{"formula": "rock-salt CrN", "xc": "DFT-LDA", "remark": "not the ground state", "net magnetic moment μ [Bohr magnetons per atom]": 1.1}
{"formula": "DyNiIn₂", "sg": "Cmcm", "xc": "r2SCAN meta-GGA", "net magnetic moment μ [Bohr magnetons per atom]": 1.2}
{"formula": "Ta₃VPt₈Ni₄", "sg": "I222", "xc": "DFT (PBEsol)", "net magnetic moment μ [Bohr magnetons per atom]": 0.0}
{"formula": "Fe₂Ni(001) surface", "sg": "Pnma", "case": "film thickness 11.3 Å", "xc": "DFT (PBEsol)", "net magnetic moment μ [Bohr magnetons per atom]": 1.9}
{"formula": "TiHg", "case": "(101) film, about 14 Å thick, with palladium in place of the outermost mercury", "xc": "r2SCAN meta-GGA", "remark": "doubtful", "net magnetic moment μ [Bohr magnetons per atom]": 0.6}
{"formula": "MnCo2Al", "sg": "Fm-3m", "experimental value": "saturation moment per atom 0.99 μB (polycrystal, 5 K, SQUID magnetometry)", "xc": "HSE06 hybrid DFT", "net magnetic moment μ [Bohr magnetons per atom]": 1.3}
{"formula": "Ru2Co3Ni", "sg": "P3m1", "case": "(11-20) surface, 6.5 Å film", "xc": "HSE06 hybrid DFT", "remark": "doubtful: the cells may be in different spin or electronic states, so their differences needn't come from the stated change", "net magnetic moment μ [Bohr magnetons per atom]": 1.3}
{"formula": "FeOsAl4", "sg": "Pmc21", "xc": "HSE06 hybrid DFT", "net magnetic moment μ [Bohr magnetons per atom]": 0.3}
{"formula": "Pu₂Zn₃Pd", "sg": "R3̄m", "xc": "r2SCAN meta-GGA", "remark": "not the ground state", "net magnetic moment μ [Bohr magnetons per atom]": 1.9}
{"formula": "Co3Ni3In2", "sg": "Fmmm", "xc": "DFT (PBEsol)", "net magnetic moment μ [Bohr magnetons per atom]": 0.6}
{"formula": "CsFe₂Se₃(110) surface", "sg": "Cmcm", "case": "film thickness 14.8 Å", "xc": "DFT (PBEsol)", "net magnetic moment μ [Bohr magnetons per atom]": 0.1}
{"formula": "RuFeIr₃", "case": "(001) film, film thickness ~10 Å, plane indexed on the ordered lattice, Co replacing the outermost Ir atoms", "xc": "vdW-DF-C09", "net magnetic moment μ [Bohr magnetons per atom]": 0.5}
{"formula": "Y₂MnGa₃(101̄0) surface", "sg": "P6₃/mmc", "case": "film thickness 4.8 Å", "xc": "r2SCAN meta-GGA", "net magnetic moment μ [Bohr magnetons per atom]": 0.6}
{"formula": "BaMnFeP₂(100) surface", "sg": "I4̄m2", "case": "film thickness 3.8 Å", "xc": "HSE06 hybrid DFT", "net magnetic moment μ [Bohr magnetons per atom]": 1.4}
{"formula": "CmAs", "case": "(001) film, about 12 Å thick, with Y for the outermost Cm", "xc": "DFT (PBEsol)", "net magnetic moment μ [Bohr magnetons per atom]": 1.7}
{"formula": "ZrCrTa2C4", "sg": "C2/m", "xc": "r2SCAN meta-GGA", "net magnetic moment μ [Bohr magnetons per atom]": 0.3}
{"formula": "Co₂Pt₂Ni₃(112̄0) surface", "sg": "R3m", "case": "film thickness 3.9 Å", "xc": "DFT (PBEsol)", "net magnetic moment μ [Bohr magnetons per atom]": 1.0}
{"formula": "RbCrVCl₆", "case": "(11-20) film, about 9 Å thick, with fluorine in place of the outermost chlorine", "xc": "r2SCAN meta-GGA", "net magnetic moment μ [Bohr magnetons per atom]": 0.7}
{"formula": "Co₃Cu(110) surface", "sg": "P4/mmm", "case": "film thickness 3.5 Å", "xc": "HSE06 hybrid DFT", "net magnetic moment μ [Bohr magnetons per atom]": 1.6}
{"formula": "MgMn₂F₆(0001) surface", "sg": "R3̄", "case": "film thickness 15.2 Å", "xc": "DFT (PBEsol)", "net magnetic moment μ [Bohr magnetons per atom]": 1.1}
{"formula": "RuCoCu", "sg": "P-3m1", "case": "(10-10) surface, 6.7 Å film", "xc": "HSE12", "remark": "doubtful: the run may have ended in a false, metastable or unconverged electronic or spin state", "net magnetic moment μ [Bohr magnetons per atom]": 1.0}
{"formula": "Cu₂FeGe₃", "sg": "Cmmm", "xc": "DFT (PBEsol)", "net magnetic moment μ [Bohr magnetons per atom]": 0.1}
{"formula": "MnCo₃Ga₂(010) surface", "sg": "Cmmm", "case": "film thickness 11.9 Å", "xc": "HSE06 hybrid DFT", "remark": "doubtful: the cells may be in different spin or electronic states, so their differences needn't come from the stated change", "net magnetic moment μ [Bohr magnetons per atom]": 1.3}
{"formula": "CoNiGe", "case": "(10-10) film, about 11 Å thick (on the ordered crystal's own axes), with Ru for the outermost Co", "xc": "r2SCAN meta-GGA", "net magnetic moment μ [Bohr magnetons per atom]": 0.3}
{"formula": "KRbCo4Se4", "sg": "Cmmm", "xc": "DFT (PBEsol)", "net magnetic moment μ [Bohr magnetons per atom]": 0.3}
{"formula": "CoPtZn₂(110) surface", "sg": "Fm3̄m", "case": "film thickness 10.4 Å", "xc": "DFT (PBEsol)", "remark": "doubtful", "net magnetic moment μ [Bohr magnetons per atom]": 0.2}
{"formula": "MnCu3N", "sg": "Pm-3m", "xc": "DFT (PBEsol)", "net magnetic moment μ [Bohr magnetons per atom]": 0.8}
{"formula": "Zr2TaFe", "sg": "P4mm", "xc": "DFT-LDA", "net magnetic moment μ [Bohr magnetons per atom]": 0.2}
{"formula": "Ni", "sg": "R-3m", "experimental value": "Ni (fcc, Fm-3m): saturation moment per atom 0.61 μB (0 K)", "xc": "DFT (PBEsol)", "net magnetic moment μ [Bohr magnetons per atom]": 0.6}
{"formula": "Fe2Al3", "sg": "I4/mmm", "case": "(001) surface, 14.2 Å film", "xc": "WC", "net magnetic moment μ [Bohr magnetons per atom]": 0.0}
{"formula": "Cr₄Rh₄Ni₅(110) surface", "sg": "I4/m", "case": "film thickness 19.4 Å", "xc": "r2SCAN+rVV10", "net magnetic moment μ [Bohr magnetons per atom]": 0.9}
{"formula": "VPdTe4", "sg": "Cm", "xc": "r2SCAN+D3(BJ)", "net magnetic moment μ [Bohr magnetons per atom]": 0.2}